Computed values

zinc-blende HgS (biaxial ε∥ = +1%, (001) plane) was studied in PET-OMAD-S+D3(BJ) (machine-learned potential), where its volume equals 24.6 Å3/atom. When unstrained HgS (F-43m) is measured, the volume is 25.05 Å³/atom (diffraction).
Within hybrid DFT (HSE06), PdNbTa₂ (space group P4/mmm, #123) is found to have a volume of 17.0 Å3/atom.
GaIn₂BSb₃P (space group Pmm2, #25) was studied in DFT (r2SCAN), where its volume equals 26.6 Å3/atom.
Within DFT (LDA), RbKPdBr4 (space group Pmmm) is found to have a volume of 31.7 Å3/atom.